LaGa2 [P6/mmm]; PBEsol; lattice constant a 4.273 Å; lattice constant c 4.379 Å; density 6.675 g/cm³; mean distance to the nearest neighbour 2.744 Å [lab value: a = 4.329 Å (hexagonal)]
NaCl-type SrTe, under biaxial strain of +3.6% in the (111) plane; PBEsol; lattice constant a 6.693 Å; density 4.783 g/cm³; mean distance to the nearest neighbour 3.347 Å; shortest distance from Sr to its first shell of neighbours 3.347 Å; longest distance from Sr to its first shell of neighbours 3.347 Å; strain normal to the (111) plane -3.423 % [lab value: unstrained SrTe (cF8, Fm-3m): a = 6.66 Å; unstrained SrTe (rock-salt, Fm-3m): density = 4.83 g/cm³]
alpha-GeTe [R3m]; PBEsol; lattice constant a 4.156 Å; lattice constant c 10.44 Å; density 6.385 g/cm³; mean distance to the nearest neighbour 2.827 Å [lab value: a = 4.16, c = 10.677 Å (powder XRD), density = 6.2 g/cm³ (approximate)]
hexagonal GaN; PBEsol; lattice constant a 3.181 Å; lattice constant c 5.184 Å; density 6.120 g/cm³; mean distance to the nearest neighbour 1.945 Å [lab value: a = 3.189, c = 5.186 Å (wurtzite, single crystal, 5e+19 carriers per cm³, 298 K, high-pressure grown platelets), density = 6.087 g/cm³]
In2PSb [P-4m2]; PBEsol; lattice constant a 4.379 Å; lattice constant c 6.215 Å; density 5.328 g/cm³; mean distance to the nearest neighbour 2.642 Å
Nb2AlC MAX phase [P63/mmc]; PBEsol; lattice constant a 3.090 Å; lattice constant c 13.85 Å; density 6.520 g/cm³; mean distance to the nearest neighbour 2.340 Å; shortest distance from Nb to its first shell of neighbours 2.169 Å; longest distance from Nb to its first shell of neighbours 2.169 Å [lab value: a = 3.1, c = 13.8 Å (MAX phase), density = 6.44 g/cm³ (ceramic)]
Heusler HfPd2Al; PBEsol; lattice constant a 6.348 Å; density 10.86 g/cm³; mean distance to the nearest neighbour 2.749 Å [lab value: a = 6.376 Å (polycrystal, powder XRD)]
delafossite CuGaO2 [R-3m], +3.6% [0001] uniaxial strain; PBEsol; lattice constant a 2.944 Å; lattice constant c 17.76 Å; density 6.175 g/cm³; mean distance to the nearest neighbour 1.925 Å; shortest distance from O to its first shell of neighbours 1.899 Å; longest distance from O to its first shell of neighbours 2.004 Å [lab value: unstrained CuGaO2 (3-layer polytype, R-3m): a = 2.97, c = 17.17 Å (powder); unstrained CuGaO2 (R-3m): density = 6.034 g/cm³ (X-ray)]